First-principles data

PBEsol run on BaH2 (space group Pnma), -2.4% uniaxial strain along [100] (remark: without LO-TO splitting) finished: maximum zone-center phonon frequency (no LO-TO splitting) = 972 cm^-1
PBE+D3(BJ) run on 2H-WSe2, -4.5% (0001) biaxial strain (remark: without LO-TO splitting) finished: maximum zone-center phonon frequency (no LO-TO splitting) = 315 cm^-1; vs experimental value: unstrained WSe2 (P63/mmc): highest zone-centre phonon 310 cm⁻¹ (resonant Raman scattering)
PBE run on ordered CdSe0.5Te0.5 (space group No. 156), (0001)-plane biaxial strain: +2.25%, cell clamped out of plane (remark: without LO-TO splitting) finished: maximum zone-center phonon frequency (no LO-TO splitting) = 155 cm^-1
PBEsol run on NiPtRu2 (space group No. 123) (remark: without LO-TO splitting) finished: maximum zone-center phonon frequency (no LO-TO splitting) = 212 cm^-1
PET-OMAD-S+D3(BJ) (machine-learned potential) run on HfMgS3 (space group No. 99) (remark: without LO-TO splitting) finished: maximum zone-center phonon frequency (no LO-TO splitting) = 414 cm^-1
PBE run on hexagonal close-packed Ru, +3% (10-10) biaxial strain (remark: without LO-TO splitting) finished: maximum zone-center phonon frequency (no LO-TO splitting) = 200 cm^-1
PBE+D3(BJ) run on CdHgBr4 (space group C2/m) (remark: without LO-TO splitting) finished: maximum zone-center phonon frequency (no LO-TO splitting) = 151 cm^-1
Stillinger-Weber (force field) run on R8 Si (space group R-3), +0.5% uniaxial strain along [0001] (remark: without LO-TO splitting) finished: maximum zone-center phonon frequency (no LO-TO splitting) = 540 cm^-1; vs experimental value: unstrained Si (diamond cubic, Fd-3m): highest zone-centre phonon 520 cm⁻¹ (single crystal, micro-Raman)